First-principles data

DFT (PBE) predicts that beta′-NbRu (-1% uniaxial strain along [110]) (remark: without LO-TO splitting) has a highest phonon wavenumber at q = 0 (without LO–TO splitting) of 151 cm⁻¹.
When GaP (F-43m) is measured, the highest zone-centre phonon is 364.8 cm⁻¹ (far-infrared ellipsometry). DFT (PBEsol) gives zincblende GaP (remark: without LO-TO splitting) a highest phonon wavenumber at q = 0 (without LO–TO splitting) of 357 cm⁻¹.
PET-OMat-S (machine-learned potential) predicts that CuPt-ordered InGaAs2 (R3m) (+3% biaxial strain in the (0001) plane) (remark: without LO-TO splitting) has a highest phonon wavenumber at q = 0 (without LO–TO splitting) of 227 cm⁻¹.
DFT (LDA) predicts that SnSi2 (I-4m2, no. 119) (-0.8% biaxial strain in the (110) plane) (remark: without LO-TO splitting) has a highest phonon wavenumber at q = 0 (without LO–TO splitting) of 450 cm⁻¹.
DFT (PBE) predicts that WC-type NbN (P-6m2) (remark: without LO-TO splitting) has a highest phonon wavenumber at q = 0 (without LO–TO splitting) of 521 cm⁻¹.
When WSi2 (I4/mmm) is measured, the highest zone-centre phonon is 450 cm⁻¹ (film, Raman scattering). PET-OMat-S (machine-learned potential) gives WSi2 (P4/mmm, no. 123) (on the lattice of FeSi2) (remark: without LO-TO splitting) a highest phonon wavenumber at q = 0 (without LO–TO splitting) of 717 cm⁻¹.
DFT (PBEsol) predicts that Ag2HgI4 (I-4) (+2.4% biaxial strain in the (001) plane) (remark: without LO-TO splitting) has a highest phonon wavenumber at q = 0 (without LO–TO splitting) of 124 cm⁻¹.
SevenNet-0 (machine-learned potential) gives SmY2O4Cl (P4/mmm, no. 123) (remark: without LO-TO splitting) a highest phonon wavenumber at q = 0 (without LO–TO splitting) of 524 cm⁻¹.
Measurements on Si0.5Ge0.5 (diamond-type random alloy, Fd-3m) find a highest zone-centre phonon of 490 cm⁻¹ (film, 300 K, Raman scattering). GFN1-xTB (tight binding) predicts that ordered Si0.5Ge0.5 (Ama2, no. 40) (remark: without LO-TO splitting) has a highest phonon wavenumber at q = 0 (without LO–TO splitting) of 430 cm⁻¹.
DFT (PBEsol) predicts that RbSbF6 (R-3, no. 148) (on the lattice of CsSbF6) (remark: without LO-TO splitting) has a highest phonon wavenumber at q = 0 (without LO–TO splitting) of 628 cm⁻¹.
DFT (PBEsol) gives Ba2CaTi3O9 (P4/mmm) (remark: without LO-TO splitting) a highest phonon wavenumber at q = 0 (without LO–TO splitting) of 807 cm⁻¹.
Experimentally, unstrained LuH2 (Fm-3m) has a highest zone-centre phonon of 1200 cm⁻¹ (powder, Raman spectroscopy). PET-OMat-S (machine-learned potential) predicts that fluorite-type LuH2 (-2% biaxial strain in the (001) plane) (remark: without LO-TO splitting) has a highest phonon wavenumber at q = 0 (without LO–TO splitting) of 1212 cm⁻¹.